DFT results

BiTi2Sc2Sb (I4mm) was studied in DFT-PBEsol, where its mean atomic volume equals 20.8 A^3/atom. Within DFT-PBEsol, AlZn2Y (P63/mmc) is found to have a mean atomic volume of 18.4 A^3/atom. Within DFT (LDA), CoRh (P4/nmm) is found to have a mean atomic volume of 11.7 A^3/atom. Within DFT-PBEsol, AlZnY (P63/mmc) is found to have a mean atomic volume of 20.0 A^3/atom. Within MACE-MPA-0+D3(BJ) (machine-learned potential), chlorotrifluoromethane (CClF3) (Cmc21) (under 4 GPa pressure) is found to have a mean atomic volume of 13.3 A^3/atom. In the lab, TiS2 (P-3m1) shows a volume of 19.14 Å³/atom (diffraction). titanium disulfide (TiS2) (C2/m) was studied in rev-vdW-DF2, where its mean atomic volume equals 19.1 A^3/atom. ZnSr2N2O8 (C2/m) was studied in MACE-MPA-0 (machine-learned potential), where its mean atomic volume equals 13.9 A^3/atom. Within DFT-r2SCAN, Ni4Ti3Ge4 (Immm) ((001) in-plane biaxial strain of -0.5%) is found to have a mean atomic volume of 13.6 A^3/atom. ordered Al0.25In0.5Ga0.25P0.75Sb0.25 (Pm) ((001) in-plane biaxial strain of +1.6%) was studied in DFT-PBEsol, where its mean atomic volume equals 25.4 A^3/atom. Within DFT-PBEsol, CaSe2 (C2/c) is found to have a mean atomic volume of 24.9 A^3/atom. ordered Hf0.5Zr0.5V3Ge2 (Amm2) ((001) in-plane biaxial strain of +2.4%) was studied in DFT-r2SCAN, where its mean atomic volume equals 15.9 A^3/atom. Within DFT (LDA), InCuAgY (F-43m) is found to have a mean atomic volume of 18.3 A^3/atom. Within DFT-r2SCAN, BaAl2TiO6 (P21/c) (at 2.5 GPa) is found to have a mean atomic volume of 12.3 A^3/atom. CdPbP2 (P-4m2) was studied in DFT-PBEsol, where its mean atomic volume equals 26.5 A^3/atom. Al5GaP5As (P3m1) ((0001) in-plane biaxial strain of -2.4%) was studied in DFT-PBEsol, where its mean atomic volume equals 20.1 A^3/atom. LuLiS2 (R-3m) ((0001) in-plane biaxial strain of -3%) was studied in DFT-HSE06, where its mean atomic volume equals 18.6 A^3/atom. Ti2TaV3C4 (P-3m1) was studied in r2SCAN+rVV10, where its mean atomic volume equals 11.5 A^3/atom. Within HSE12, GaZr4Si (I422) is found to have a mean atomic volume of 19.8 A^3/atom. Within DFT-PBEsol, HfZrAl2N4 (R3m) is found to have a mean atomic volume of 10.1 A^3/atom. ordered Hf0.25Ti0.75Se2 (C2/m) (under 0.5 GPa pressure) was studied in PET-MAD-S 1.6 (machine-learned potential), where its mean atomic volume equals 22.6 A^3/atom. In experiments on AlPO4 (P3121), the volume is 12.89 Å³/atom (diffraction). Within SevenNet-l3i5+D3(BJ) (machine-learned potential), aluminum phosphate (AlPO4) (Cmcm) is found to have a mean atomic volume of 9.7 A^3/atom. SnIBr2 (C2/m) was studied in rev-vdW-DF2, where its mean atomic volume equals 42.4 A^3/atom. ordered ScZnSi0.5Ge0.5 (P-6m2) was studied in DFT-PBEsol, where its mean atomic volume equals 16.4 A^3/atom. As measured, BiAuSr (P63/mmc) has a volume of 28.80 Å³/atom (diffraction). BiAuSr (P63/mmc) was studied in WC, where its mean atomic volume equals 29.1 A^3/atom. InBa3O (Pm-3m) was studied in MACE-MPA-0 (machine-learned potential), where its mean atomic volume equals 33.9 A^3/atom. Sr2SnO4 (P21/c) was studied in DFT-HSE06, where its mean atomic volume equals 16.6 A^3/atom. As measured, TiSe2 (P-3m1) has a volume of 21.60 Å³/atom (diffraction). titanium diselenide (TiSe2) (R-3m) was studied in r2SCAN+D3(BJ), where its mean atomic volume equals 22.4 A^3/atom. Within rev-vdW-DF2, ScICl (P1) ((001) in-plane biaxial strain of +0.75%) is found to have a mean atomic volume of 28.7 A^3/atom. Within DFT-PBEsol, GaZn8Ti10Ge (I4/mmm) is found to have a mean atomic volume of 14.9 A^3/atom. As measured, KO (Cmce) has a volume of 19.10 Å³/atom (diffraction). potassium peroxide (KO) (Cmce) was studied in DFT-r2SCAN, where its mean atomic volume equals 18.9 A^3/atom. Within MACE-MPA-0 (machine-learned potential), Ga2Al4AsBi5 (P3m1) ((11-20) in-plane biaxial strain of +2%) is found to have a mean atomic volume of 31.9 A^3/atom. ordered InP0.2Sb0.8 (Cmmm) (under 2 GPa pressure) was studied in DFT-PBEsol, where its mean atomic volume equals 24.7 A^3/atom.